Simulation summary

WMoO6 (Fm-3m), -2.4% biaxial strain parallel to (001)
functional: DFT-PBE
energy relative to the unstrained cell: 31.53 meV/atom
mean in-plane stress, positive in tension: -16.69 GPa

M'-YTaO4 (P2/c), +1% biaxial strain parallel to (100)
functional: DFT-PBEsol
longest distance from Ta to its first shell of neighbours: 2.197 Å
strain normal to the (100) plane: -0.681 %

HfZrN2 (P-6m2), P-6m2 order with 25% unlike pairs
functional: DFT-PBEsol
volume: 11.6 Å³ per atom

HfTi3O8 (C2/m), +0.8% uniaxial strain along [001]
functional: DFT-PBE
longest distance from Ti to its first shell of neighbours: 2.048 Å
mean transverse strain: -0.288 %

RbI (P6_3/mmc), at 1 GPa, starting from the P63/mmc structure
functional: GW (G0W0@PBE)
theoretical band gap: 5.87 eV
lab value: RbI (NaCl structure, Fm-3m) at ambient pressure: band gap 6.15 eV

SrTiO3 (Imma)
functional: DFT (LDA)
theoretical smallest direct gap: 1.885 eV
lab value: SrTiO3 (Pm-3m): smallest direct gap 3.74 eV (photoelectrolysis quantum efficiency)

W2NbCrN4 (P3m1)
functional: PET-OMat-S (machine-learned potential)
formation energy: -0.55 eV per atom

YSc3AlN5 (R3m)
functional: DFT (LDA)
formation energy: -2.11 eV per atom

Sn7ZnO8 (Cm), uniaxial [100] strain of +1%
functional: DFT (LDA)
theoretical smallest direct gap: 0.464 eV

ZrSiC2 (R3m), at 7.5 GPa
functional: DFT-PBEsol
lattice constant a: 3.240 Å
lattice constant c: 66.55 Å
density: 4.720 g/cm³
mean distance to the nearest neighbour: 1.954 Å
shortest distance from Zr to its first shell of neighbours: 2.073 Å
longest distance from Zr to its first shell of neighbours: 2.215 Å

rutile ZnF2 (P4_2/mnm)
functional: optB88-vdW
theoretical smallest direct gap: 3.568 eV
lab value: band gap 7.0 eV

GeSiN2O (Cm), -2.25% biaxial strain in the (100) plane, other dimensions held
functional: DFT-r2SCAN
mean electron effective mass: 0.42 electron masses

Al2NP (P3m1)
functional: DFT-r2SCAN
bulk modulus: 123 GPa

GaInO3 (R-3c)
functional: SevenNet-l3i5 (machine-learned potential)
volume: 11.2 Å³ per atom
lab value: GaInO3 (P63/mmc): volume 11.42 Å³/atom (diffraction)

Sn2SSe (R-3m), -3% biaxial strain in the (10-10) plane, other dimensions held
functional: DFT (LDA)
energy relative to the unstrained cell: 20.61 meV/atom
mean in-plane stress, positive in tension: -4.837 GPa

Si2N2O (Cmc2_1), -2.4% biaxial strain parallel to (001)
functional: GW (G0W0@PBEsol)
theoretical band gap: 7.50 eV

Mn2FeNi3 (Pmmm), uniaxial [100] strain of -1%
functional: vdW-DF-cx
net magnetic moment: 1.01 μB per atom

chalcopyrite CuInSe2, uniaxial [110] strain of +3%
functional: PET-MAD-S 1.6 (machine-learned potential)
volume: 24.8 Å³ per atom
lab value: unstrained CuInSe2 (I-42d): volume 24.29 Å³/atom (diffraction)

GdPtHgMg (F-43m), at p = 4.5 GPa
functional: DFT-PBE
lattice constant a: 6.885 Å
density: 11.75 g/cm³
mean distance to the nearest neighbour: 2.981 Å
shortest distance from Gd to its first shell of neighbours: 2.981 Å
longest distance from Gd to its first shell of neighbours: 2.981 Å
change in volume: -4.840 %

Na2Mg3Te4 (P-43m)
functional: DFT (LDA)
formation energy: -0.79 eV per atom

As2CO5 (Imm2)
functional: PBE+D3(BJ)
formation energy: -0.90 eV per atom

LaYSc2O6 (P-3m1), +1% biaxial strain parallel to (10-10)
functional: MACE-MPA-0 (machine-learned potential)
energy relative to the unstrained cell: 1.826 meV/atom
mean in-plane stress, positive in tension: 1.990 GPa

TaHfTe4 (P2/m)
functional: PBE+D3(BJ)
volume: 26.8 Å³ per atom

MgGe2ZrO5 (P3m1), +1.5% biaxial strain parallel to (0001)
functional: DFT (LDA)
remark: doubtful
mean electron effective mass: 0.71 electron masses

HfNiSn half-Heusler
functional: LAK
volume: 19.5 Å³ per atom
lab value: volume 18.77 Å³/atom (diffraction)

AlIn3O6 (R3)
functional: DFT-PBE
formation energy: -1.88 eV per atom

In2PAs (Cm), +1.6% biaxial strain parallel to (001)
functional: DFT-HSE06
remark: doubtful: the step to a band edge, which was taken from another method's bands, may not hold here
theoretical smallest direct gap: 0.544 eV

Hf2ZrMoC4 (C2/m)
functional: DFT-PBE
density of states within about 0.2 eV of the Fermi level: 0.361 states/eV per atom

Bi2Te3, sheet
functional: revPBE
mean electron effective mass: 0.10 electron masses

Sr2CaV2O6 (Imm2)
functional: PBE+U
formation energy: -2.88 eV per atom

CdCl2, sheet
functional: HSE06@PBE
ionization potential: 9.01 eV

Sr2Hg4CdAl (R-3m)
functional: DFT-PBE
remark: without LO-TO splitting
highest zone-center phonon frequency: 121 cm⁻¹